LiRb2Sb (space group F-43m, #216) by MACE-MPA-0+D3(BJ) (machine-learned potential) => heat of formation -0.34 eV per atom
AlB2-type B2Cr, (11-20)-plane biaxial strain: +1.5% by SOGGA => average volume per atom 7.5 Å³/atom; vs lab value: unstrained B2Cr (P6/mmm): volume = 7.82 Å³/atom (diffraction)
InAl5N6 (space group R3) by PET-OMAD-S (machine-learned potential) => Hill shear modulus 100.8 GPa, VRH-averaged elastic modulus E 255.8 GPa, elastic stiffness coefficient c11 334.7 GPa, elastic stiffness coefficient c12 126.7 GPa, elastic stiffness coefficient c13 103.1 GPa, elastic stiffness coefficient c33 324.8 GPa
stannite Cu2ZnGeSe4 (space group I-42m) by r²SCAN => average volume per atom 21.8 Å³/atom; vs lab value: volume = 21.73 Å³/atom (diffraction)
Cd2Ir (space group Fm-3m, #225) by HISS+SOC => N(E) within ~0.2 eV of EF 0.348 states/eV per atom, Fermi-surface average of vF 6.533 10⁵ m/s
BrCs2I3Mg (space group Immm, #71) by PET-OMAD-S (machine-learned potential) => polycrystalline shear wave velocity 1.135 km s⁻¹, Debye temperature (elastic) 109.3 K
Nb2VMn (space group Fm-3m) by HSEsol => Fermi-surface average of vF 4.935 10⁵ m/s
Pd3Ti (space group I4/mmm, #139) by OFR2 => average volume per atom 14.6 Å³/atom; vs lab value: Pd3Ti (Pm-3m): volume = 13.94 Å³/atom (diffraction)